DFT results

## Co (space group Fm-3m)
r2SCAN results
net moment: 1.8 μB per atom
experiment: saturation moment per atom = 1.7 μB (close-packed cubic)

## Mg4Ir10CoNiB4 (space group P4/m), -3.6% biaxial strain in the (001) plane
PBE results
net moment: 0.1 μB per atom

## B20 manganese monosilicide (space group P213), +1% equibiaxial strain in (001)
PBE results
net moment: 0.5 μB per atom
experiment: unstrained MnSi (cubic B20, P213): saturation moment per atom = 0.2 μB (single crystal, SQUID magnetometry)

## MgNiO2 (space group R-3m), -2.4% biaxial strain in the (0001) plane
PBEsol results
net moment: 0.0 μB per atom

## Sr2HfRuO6 (space group C2/m), +1.5% equibiaxial strain in (001)
vdW-DF-cx results
net moment: 0.2 μB per atom

## MnAuNiIn (space group P42/mmc)
PBEsol results
net moment: 1.0 μB per atom

## AgInV2O6 (space group P4/mmm)
PBEsol results
remark: doubtful
net moment: 0.1 μB per atom

## pyrochlore Y2Mn2O7, -1.5% equibiaxial strain in (001)
PBEsol results
net moment: 0.5 μB per atom
experiment: unstrained Y2Mn2O7 (Fd-3m): saturation moment per atom = 0.4818 μB (powder, 5 K, magnetization versus field)

## rhombohedral bismuth ferrite (space group R3c), -3% equibiaxial strain in (10-10), other strain components zero
PBE results
remark: not the ground state
net moment: 0.7 μB per atom
experiment: BiFeO3 (perovskite): saturation moment per atom = 0.01 μB (in a saturating field, 5 K, weak ferromagnetism of canted antiferromagnet, epitaxial film, SQUID magnetometry)

## Ba3Mn2O8 (barium manganate(V)) (space group R-3m)
revPBE results
net moment: 0.3 μB per atom

## FeNi3B4 (space group Pm)
PBE results
net moment: 0.1 μB per atom

## CrSnNbO6 (space group R3)
r2SCAN results
net moment: 0.1 μB per atom

## Sr2TiCrO6 (space group P4/mmm)
TPSS results
net moment: 0.2 μB per atom

## Co2VP2O9 (space group I4cm)
PBE+U results
net moment: 0.4 μB per atom

## FeCoNi (space group P3m1)
PBEsol results
net moment: 1.6 μB per atom
experiment: Fe0.3333Co0.3333Ni0.3333 (alloy, Fm-3m): saturation moment per atom = 1.7 μB (5 K, SQUID magnetometry)

## B2 NiAl (space group Pm-3m), on the lattice of NiMn
PBE results
net moment: 0.0 μB per atom

## ReNi2Si (space group Fm-3m)
rSCAN results
remark: doubtful
net moment: 0.3 μB per atom

## α-NaVO2, +3% equibiaxial strain in (001)
PBE+U results
remark: not the ground state
net moment: 0.5 μB per atom

## RhCo3 (space group Pmm2), -3% [001] uniaxial strain
PBE results
net moment: 1.4 μB per atom

## VSnS4 (space group P2/m), on the lattice of VSnSe4
LDA results
net moment: 0.0 μB per atom

## MnPdCo2Ni4 (space group Pmm2)
PBEsol results
remark: doubtful
net moment: 1.0 μB per atom

## ScBiFe2O6 (space group C2/m)
PBEsol results
net moment: 0.4 μB per atom

## CoMn2ReO6 (space group P-1)
PBE+U results
net moment: 0.2 μB per atom

## Mn4AsP3 (space group P-6m2)
vdW-DF-cx results
net moment: 1.1 μB per atom